Calculated properties

GGA-PBE gives hcp Mg (space group P63/mmc) (remark: without LO-TO splitting) a highest-frequency Γ mode without LO–TO splitting of 258 cm-1. Experimentally, it has a highest zone-centre phonon of 7.23 THz (hcp, 290 K, Γ3+ mode, from force-constant fit to measured phonon data). SevenNet-l3i5 (machine-learned potential) predicts that rhombohedral K₄PbP₂ (space group R-3m) (remark: without LO-TO splitting) has a highest-frequency Γ mode without LO–TO splitting of 265 cm-1. GGA-PBEsol predicts that Na3Hg (space group Fm-3m) (remark: without LO-TO splitting) has a highest-frequency Γ mode without LO–TO splitting of 144 cm-1. PET-OMat-S (machine-learned potential) gives CdZnSeTe (space group P3m1) (+0.5% biaxial strain in the (0001) plane) (remark: without LO-TO splitting) a highest-frequency Γ mode without LO–TO splitting of 171 cm-1. r²SCAN predicts that tetragonal NaCuS (space group P4/nmm) ((001)-plane biaxial strain: +2%) (remark: without LO-TO splitting) has a highest-frequency Γ mode without LO–TO splitting of 266 cm-1. GGA-PBEsol gives rock-salt BaSe (space group Fm-3m) (-0.75% biaxial strain in the (001) plane) (remark: without LO-TO splitting) a highest-frequency Γ mode without LO–TO splitting of 114 cm-1. As measured, unstrained BaSe (Fm-3m) has a highest zone-centre phonon of 100 cm⁻¹ (infrared reflection TO mode). PET-OMAD-S (machine-learned potential) predicts that ZnIn2Se4 (space group I-4) (+2% biaxial strain in the (001) plane) (remark: without LO-TO splitting) has a highest-frequency Γ mode without LO–TO splitting of 207 cm-1. MACE-MPA-0 (machine-learned potential) predicts that tetragonal W₄Mo₃ (space group I4mm) (remark: without LO-TO splitting) has a highest-frequency Γ mode without LO–TO splitting of 207 cm-1. SevenNet-l3i5 (machine-learned potential) predicts that CdZnSn2O6 (space group R3) (remark: without LO-TO splitting) has a highest-frequency Γ mode without LO–TO splitting of 581 cm-1. MACE-MPA-0 (machine-learned potential) gives Sb2Ga3P5 (space group R3m) (remark: without LO-TO splitting) a highest-frequency Γ mode without LO–TO splitting of 355 cm-1. PET-OMAD-S+D3(BJ) (machine-learned potential) predicts that Ca4BiI5 (space group I4/mmm) (remark: without LO-TO splitting) has a highest-frequency Γ mode without LO–TO splitting of 205 cm-1. GFN1-xTB (tight binding) predicts that fluorite-type nickel disilicide (P = 16 GPa) (remark: without LO-TO splitting) has a highest-frequency Γ mode without LO–TO splitting of 293 cm-1. r²SCAN gives cubic Li₂NaPb (space group Fm-3m) (remark: without LO-TO splitting) a highest-frequency Γ mode without LO–TO splitting of 279 cm-1. EAM (force field) predicts that rhombohedral PtCu₃Al (space group R3m) (remark: without LO-TO splitting) has a highest-frequency Γ mode without LO–TO splitting of 268 cm-1. MACE-MPA-0 (machine-learned potential) predicts that zinc-blende cadmium(II) telluride (space group F-43m) (uniaxially strained by -0.8% along [001]) (remark: without LO-TO splitting) has a highest-frequency Γ mode without LO–TO splitting of 125 cm-1. Measurements on unstrained CdTe (F-43m) find a highest zone-centre phonon of 141 cm⁻¹ (Raman scattering). GGA-PBE gives trigonal Nb₂N (niobium subnitride) (space group P-3m1) (remark: without LO-TO splitting) a highest-frequency Γ mode without LO–TO splitting of 524 cm-1. SevenNet-0 (machine-learned potential) predicts that SrGa2HfO6 (space group R32) (remark: without LO-TO splitting) has a highest-frequency Γ mode without LO–TO splitting of 713 cm-1. PET-MAD-S 1.6 (machine-learned potential) predicts that cubic AgI (silver monoiodide) (space group Fm-3m) (remark: without LO-TO splitting) has a highest-frequency Γ mode without LO–TO splitting of 50 cm-1. When AgI (P63mc) is measured, the highest zone-centre phonon is 112 cm⁻¹ (nanostructure, Raman scattering). PET-MAD-S 1.6 (machine-learned potential) gives orthorhombic ordered LiCaSb₀.₅As₀.₅ (space group Pmm2) (remark: without LO-TO splitting) a highest-frequency Γ mode without LO–TO splitting of 432 cm-1. GGA-PBEsol predicts that tetragonal TiMoRu₂ (space group P4/mmm) (fixed TiNbRu₂ cell) (remark: without LO-TO splitting) has a highest-frequency Γ mode without LO–TO splitting of 272 cm-1. r2SCAN+rVV10 gives monoclinic ordered W₀.₂₅Mo₀.₇₅O₃ (space group Pm) (remark: without LO-TO splitting) a highest-frequency Γ mode without LO–TO splitting of 1063 cm-1. GGA-PBEsol predicts that AlF3 (space group Pm-3m) (+3% uniaxial strain along [001]) (remark: without LO-TO splitting) has a highest-frequency Γ mode without LO–TO splitting of 671 cm-1. SevenNet-l3i5 (machine-learned potential) gives rhombohedral PtRhCu₂ (space group R3m) (remark: without LO-TO splitting) a highest-frequency Γ mode without LO–TO splitting of 242 cm-1. GGA-PBE gives hexagonal CoTe (cobalt monotelluride) (space group P6₃/mmc) (remark: without LO-TO splitting) a highest-frequency Γ mode without LO–TO splitting of 221 cm-1.